Calculations on alpha-W with r2SCAN meta-GGA yield an energy of formation of 0.00 eV/atom.

With r2SCAN meta-GGA, we obtain for cubic Mn2VGe (space group Fm-3m) a mean energy of a set of vacancies of 0.52 eV.

With r2SCAN meta-GGA, we obtain for CaTi5O11 (space group P21/c) a net moment of 0.00 μB/atom.

Calculations on the (221) facet of triclinic Fe4Ni3 (space group P-1) with r2SCAN meta-GGA yield an adsorption energy of H by r2SCAN of -0.761 eV.

Calculations on tetragonal FeSn4 (space group P4/mmm) with r2SCAN meta-GGA yield a bulk modulus of 60 GPa.

Calculations on monoclinic Sr4PI5 (space group C2/m) with r²SCAN+rVV10 yield a bulk modulus of 20 GPa.

Calculations on monoclinic NiIn7V8O32 (space group C2/m) with r2SCAN meta-GGA (remark: the magnetic order is undecided) yield a largest atomic moment of 1.98 μB, a magnetisation of 0.05 T and a lead of parallel spins over the best other order of 0.0 meV per magnetic atom.

Calculations on tetragonal Ti2NbBi (space group P4_2/mmc) with DFT (PBEsol) yield a mean surface energy of the equilibrium shape of 1.52 J/m², a flatness of the equilibrium shape of 1, an elongation of the equilibrium shape of 1, a sphericity of the equilibrium shape of 0.97 and a formation energy of a 5 nm particle of 0.109 eV per atom.

Calculations on monoclinic LiBa4Mo2N7 (space group P2/c) with HSE06 hybrid DFT yield a calculated least direct gap of 2.90 eV.

With r2SCAN meta-GGA, we obtain for orthorhombic CeRuGa2 (space group Cmcm) a volume of 18.5 Å³/atom.

Calculations on trigonal Ca3Al3NbSi2O14 (space group P321) with r2SCAN meta-GGA yield a density of 3.49 g/cm³, an energy above competing phases of 17 meV/atom and a cohesive energy of 6.42 eV/atom.

With r²SCAN+U, we obtain for tetragonal SrLaFeO4 (space group I4mm) a net moment of 0.00 μB/atom.

Calculations on the (10-14) facet of rhombohedral ScMoN2 (space group R-3m) with r2SCAN meta-GGA yield a surface energy of 1.01 J/m2.

With r²SCAN+D4, we obtain for VSe2I2 (space group C2/m) a net moment of 0.00 μB/atom.

With r²SCAN+U (on a learned potential's structures, which DFT didn't relax again where its forces were small, with any size correction from that potential's own relaxations), we obtain for trigonal BaVTeO6 (space group P-31c) a migration barrier for interstitial Cu along the easiest path of 0.47 eV.

With r²SCANh, we obtain for Ca7MgMo8O32 (space group I-4) a volume of 12.6 Å³/atom.

Calculations on a B interstitial defect (B_i) in monoclinic Hf5N2 (space group C2/c) with r2SCAN meta-GGA yield a binding energy of one added B atom of 0.66 eV, a volume that one added B atom takes up of 5.7 Å³ and a change of the cell's net moment with one B atom added of 0.00 μB.

With the study of a defect (r²SCAN+rVV10, against HSE06's band edges), we obtain for a H interstitial defect (H_i) in monoclinic Cu2InGaTe2Se2 (space group C2) a defect's formation energy in mid-gap, under the growth that favours it of 1.72 eV.

Calculations on Dy2ZnS4 (space group Pnma) with r²SCAN+rVV10 (remark: 4f moments left out) yield a net moment of 0.00 μB/atom.

Calculations on SrGe7N10 (space group Pc) with HSE06 hybrid DFT yield a calculated least direct gap of 3.90 eV and a calculated band gap with spin-orbit coupling of 3.78 eV.

In experiments on Ba2MnMoO6 (Fm-3m), the volume is 13.69 Å³/atom (diffraction). With HSE06 hybrid DFT, we obtain for double perovskite Ba2MnMoO6 a volume of 13.7 Å³/atom.

Calculations on hexagonal Y2AgSe (space group P6_3/mmc) with r2SCAN meta-GGA yield a density of 5.96 g/cm³, an energy above competing phases of 108 meV/atom, a cohesive energy of 4.48 eV/atom and a states at Fermi level of 0.70 per eV per atom.

Calculations on tetragonal Hf4CN (space group I4_1md) with r2SCAN meta-GGA yield a volume of 15.8 Å³/atom.

With r2SCAN meta-GGA, we obtain for Mg4NiRh3 (space group R-3m) a bulk modulus of 121 GPa.